Simulation summary

| formula | space group | case | functional | remark | result | experiment |
|---|---|---|---|---|---|---|
| O3-potassium chromium disulfide | - | - | MACE-MPA-0 (machine-learned potential) | - | elastic constant C44 35.26 GPa; Poisson's ratio (Hill average) 0.260; longitudinal speed of sound in a polycrystal 5.971 km/s; transverse speed of sound in a polycrystal 3.401 km/s; elastic Debye temperature 411.1 K | - |
| Nb8CN7 | C2/m | - | DFT-PBEsol | - | theoretical band gap 0.00 eV | - |
| cubic BaTiO3 | Pm-3m | -1.2% uniaxial strain along [110] | HSE03 | - | theoretical band gap 2.93 eV | unstrained BaTiO3 (Pm-3m): band gap 3.41 eV (thermal gap from high-temperature equilibrium conductivity (above 600 C), conductivity minimum vs PO2) |
| orthorhombic NbSi6V2 | C222 | - | DFT-PBE | - | energy of formation -0.48 eV/atom | - |
| germanium monoselenide | - | sheet, biaxial strain ε_∥ = +1.5% | DFT-PBE | without LO-TO splitting | top optical phonon 233 cm-1 | - |
| monoclinic BN2Sc | C2/m | - | mBJ | doubtful | hole mass (harmonic mean over directions) 1.736 m_e | - |
| rhombohedral MoSeTe | R3m | - | DFT (LDA) | - | theoretical smallest direct gap 1.275 eV | - |
| tetragonal HfTe8W | P422 | - | RPBE | - | volume 31.9 Å³/atom | - |
| α-HGaO2 | Pnma | - | HSE06@PBE | - | theoretical band gap 5.36 eV | HGaO2 (Pnma): band gap 5.27 eV (film) |
| rhombohedral Li2MgMn3O8 | R-3m | (0001) biaxial strain, ε_∥ = -2.4%, ε_⊥ = 0 | DFT-PBE | - | mean distance to the nearest neighbour 1.903 Å; shortest distance from Mg to its first shell of neighbours 2.043 Å; longest distance from Mg to its first shell of neighbours 2.043 Å | - |
| rhombohedral HgPbSTe | R3m | - | PET-OMAD-S (machine-learned potential) | - | energy of formation -0.13 eV/atom | - |
| half-Heusler BiLiMg | - | - | DFT (LDA) | - | lattice constant a 6.668 Å; density 5.381 g/cm³; mean distance to the nearest neighbour 2.888 Å | a = 6.75 Å (295 K, powder X-ray diffraction) |
| tetragonal B2CFe2Lu | I4/mmm | - | DFT-PBEsol | - | density of states within about 0.2 eV of the Fermi level 0.456 states/eV per atom; spin polarisation near the Fermi level -59.69 %; largest spin moment on one atom 1.611 μB; Drude plasma energy (mean over directions) 3.959 eV; Drude plasma energy (in the basal plane) 3.932 eV; Drude plasma energy (along c) 4.013 eV | - |
| In2AlPAs2 | Cm | - | DFT-PBEsol | - | theoretical smallest direct gap 0.398 eV | - |
| ordered W0.5Mo0.5Te2 | - | sheet, uniaxially strained by +1.5% along a shortest lattice vector | HSE03 | - | theoretical band gap 1.32 eV | - |
| rhombohedral CoFeO3 | R-3 | - | DFT-r2SCAN | - | net moment 0.20 μB/atom | - |
| orthorhombic PZO | Amm2 | - | DFT-PBE | - | energy relative to the Pm-3m structure -44.17 meV/atom | - |
| hexagonal Nb5P6 | P63/mcm | under biaxial strain of +0.75% in the (0001) plane | DFT-PBEsol | - | lattice constant a 6.053 Å; lattice constant c 11.47 Å; density 5.936 g/cm³; mean distance to the nearest neighbour 2.490 Å; shortest distance from Nb to its first shell of neighbours 2.490 Å; longest distance from Nb to its first shell of neighbours 2.576 Å | - |
| hexagonal ordered Ir2Ge0.5Si0.5 | P-6m2 | under 6 GPa | revPBE | - | theoretical band gap 0.00 eV | - |
| LaBiFe2O6 | R3 | - | MACE-MPA-0 (machine-learned potential) | without LO-TO splitting | top optical phonon 539 cm-1 | - |
| SnLaSbTe4 | - | sheet | DFT-PBE | - | mean distance to the nearest neighbour 3.121 Å; height between the outermost atoms 11.13 Å; lattice constant a 4.494 Å; mean distance from the La site to its 6 nearest neighbours 3.234 Å | - |
| tetragonal LaLiO6Ti2 | I-42m | - | DFT-PBE | doubtful | mean electron mass 0.74 m_e | - |
| monoclinic ordered YTa0.5Nb0.5O4 | C2 | under uniaxial strain of -0.75% in the [001] direction | MACE-MPA-0 (machine-learned potential) | - | volume 12.7 Å³/atom | - |
| trigonal ordered In0.75Ga0.25Se0.75S0.25 | P3m1 | (0001) biaxial strain, ε_∥ = +1%, ε_⊥ = 0 | PBE+D3(BJ) | - | theoretical smallest direct gap 0.296 eV | - |